Computed values

Calculations on alpha-cristobalite GeO2 with PBEsol yield an average volume per atom of 14.7 Å³ per atom. In experiments on GeO2 (P42/mnm), the volume is 9.21 Å³/atom (diffraction).
With PET-OMat-S (machine-learned potential), we obtain for α-NaHg an average volume per atom of 26.6 Å³ per atom. Measurements on it find a volume of 25.26 Å³/atom (diffraction).
Calculations on K2TiF6 (P-3m1) with r2SCAN yield an average volume per atom of 14.4 Å³ per atom. Experimentally, it has a volume of 14.63 Å³/atom (diffraction).
With PBE, we obtain for zinc-blende SiGe (F-43m) an average volume per atom of 22.1 Å³ per atom.
Calculations on Li6SbAs (Amm2) with MACE-MPA-0 (machine-learned potential) yield an average volume per atom of 18.0 Å³ per atom.
Calculations on Pb2SSe (R-3m) with PET-MAD-S 1.6 (machine-learned potential) yield an average volume per atom of 28.1 Å³ per atom.
Calculations on HfZrO4 (P21) with PBE yield an average volume per atom of 11.8 Å³ per atom.
Calculations on CoTiO3 (R-3) with PET-OMat-S (machine-learned potential) yield an average volume per atom of 10.5 Å³ per atom. Experiment gives it a volume of 10.31 Å³/atom (diffraction).
With PET-OMat-S (machine-learned potential), we obtain for Ag6LiInS4 (I222) (remark: doubtful: it relaxed to a cell whose proportions differ from the given one's by over 8%) an average volume per atom of 24.5 Å³ per atom.
With MACE-MPA-0 (machine-learned potential), we obtain for TiBi2AlO6 (R-3) an average volume per atom of 11.9 Å³ per atom.
With r2SCAN, we obtain for HfSnS4 (I-4m2) an average volume per atom of 25.3 Å³ per atom.
Calculations on SiGe7 (P-43m) with GFN1-xTB (tight binding) yield an average volume per atom of 24.0 Å³ per atom.
With PET-MAD-S 1.6 (machine-learned potential), we obtain for α-GeTe (R3m) an average volume per atom of 27.8 Å³ per atom. Measurements on GeTe (Fm-3m) find a volume of 27.27 Å³/atom (diffraction).
Calculations on L12 Fe3Pd (Pm-3m) with PET-OMat-S (machine-learned potential) yield an average volume per atom of 12.9 Å³ per atom. Experimentally, it has a volume of 13.91 Å³/atom (diffraction).
With PET-OMAD-S (machine-learned potential), we obtain for Ga2AlAs2Sb (Imm2) an average volume per atom of 24.7 Å³ per atom.
Calculations on Zn4SnGe3O12 (Cm) with MACE-MPA-0 (machine-learned potential) yield an average volume per atom of 15.4 Å³ per atom.
Calculations on Sc2InAlGaN5 (C2/m) with PBEsol yield an average volume per atom of 10.5 Å³ per atom.
With r2SCAN, we obtain for HfSnO4 (Cmmm) an average volume per atom of 12.4 Å³ per atom.
With PET-OMat-S+D3(BJ) (machine-learned potential), we obtain for YBiSSe2 (R3m) an average volume per atom of 26.9 Å³ per atom.
Calculations on ScTaO4 (I4_1md) with MACE-MPA-0 (machine-learned potential) yield an average volume per atom of 12.2 Å³ per atom.
Calculations on YNi2B2C (I4/mmm) with PBE yield an average volume per atom of 10.9 Å³ per atom.
With PBE, we obtain for gray tin (Sn) an average volume per atom of 36.8 Å³ per atom. Experiment gives it a volume of 34.19 Å³/atom (diffraction).
With vdW-DF-C09, we obtain for LiSrN (P4_2/mmc) an average volume per atom of 17.9 Å³ per atom.
With MACE-MPA-0+D3(BJ) (machine-learned potential), we obtain for AsNbO4 (Pmn2_1) an average volume per atom of 15.1 Å³ per atom.
With LDA, we obtain for zinc-blende AlP an average volume per atom of 20.0 Å³ per atom.
Calculations on Zr2SnMoTe8 (P2/m) with rVV10 (remark: not the ground state) yield an average volume per atom of 31.4 Å³ per atom.
Calculations on HfGeTe4 (Cmc21) with PBEsol yield an average volume per atom of 28.3 Å³ per atom. When HfGeTe4 (Cmc21) is measured, the volume is 29.03 Å³/atom (290 K, diffraction).
Calculations on W3MoSi8 (Immm) with PBEsol yield an average volume per atom of 13.3 Å³ per atom.
Calculations on rock-salt RbCl with CHGNet 0.3.0 (machine-learned potential) yield an average volume per atom of 37.4 Å³ per atom. Measurements on RbCl (Fm-3m) find a volume of 35.60 Å³/atom (diffraction).
With PBE+rVV10L+U, we obtain for Mo3WO12 (P1) an average volume per atom of 13.4 Å³ per atom.
With MACE-MPA-0 (machine-learned potential), we obtain for w-BN an average volume per atom of 5.9 Å³ per atom. Measurements on BN (F-43m) find a volume of 5.91 Å³/atom (diffraction).
With optB86b-vdW+U, we obtain for chalcopyrite ZnGeP2 an average volume per atom of 20.1 Å³ per atom. In experiments on ZnGeP2 (I-42d), the volume is 20.05 Å³/atom (diffraction).